Calculated properties

ThMg2Bi2 (P-3m1) by DFT (r2SCAN) -> volume 29.9 Å³ per atom
HfRhCu2 (No. 139) by DFT (r2SCAN) -> volume 14.2 Å³ per atom
Ni2Be11 (No. 217) by DFT (r2SCAN) -> volume 8.3 Å³ per atom
RbNbO3 (No. 160), no spin by r2SCAN+rVV10 -> volume 13.5 Å³ per atom [measured: RbNbO3 (P-1): volume = 17.27 Å³/atom (diffraction)]
Sc6Ni18Ge11 (No. 71) by DFT (r2SCAN) -> volume 13.1 Å³ per atom
LiPd2Be13B2 (No. 187) by DFT (r2SCAN) -> volume 8.6 Å³ per atom
In4Al3P7 (No. 44) by DFT (r2SCAN) -> volume 23.3 Å³ per atom
CaMgSn (F-43m) by DFT (r2SCAN) -> volume 30.2 Å³ per atom [measured: CaMgSn (Pnma): volume = 26.68 Å³/atom (diffraction)]
GaAlI4 (No. 52) by DFT (r2SCAN) -> volume 42.0 Å³ per atom
Mg2Be2Al2Te7 (No. 5) by DFT (r2SCAN) -> volume 29.6 Å³ per atom
InAlAs2 (No. 160) by r2SCAN+rVV10 -> volume 25.3 Å³ per atom
Ca6Ta7N14 (No. 148) by DFT-PBEsol -> volume 12.1 Å³ per atom
InSi2P (No. 63) by r2SCAN+rVV10 -> volume 22.6 Å³ per atom
CdZnO2 (No. 122) by r2SCAN+rVV10 -> volume 13.7 Å³ per atom
AgGa3SbAsS2 (No. 26) by hybrid DFT (HSE06) -> volume 23.9 Å³ per atom
KHg2NbMo2Te2Se4 (Cm) by r2SCAN+rVV10 -> volume 24.2 Å³ per atom
ScMo2B6 (No. 166) by DFT (r2SCAN) -> volume 9.3 Å³ per atom
Cs2Hg15Cd2 (No. 166) by DFT (r2SCAN) -> volume 29.7 Å³ per atom
BaSr3Hf4Ge4O20 (No. 3) by DFT (r2SCAN) -> volume 14.2 Å³ per atom
W2ReTc (No. 225) by DFT-PBEsol -> volume 15.0 Å³ per atom
ZnTiMoO6 (No. 60) by r2SCANh -> volume 10.6 Å³ per atom
Tl2Ti2O7 (No. 12) by DFT (r2SCAN) -> volume 14.6 Å³ per atom
Sn6GeO8 (F-43m) by DFT (r2SCAN) -> volume 19.5 Å³ per atom
RuBe3 (No. 62) by DFT (r2SCAN) -> volume 9.0 Å³ per atom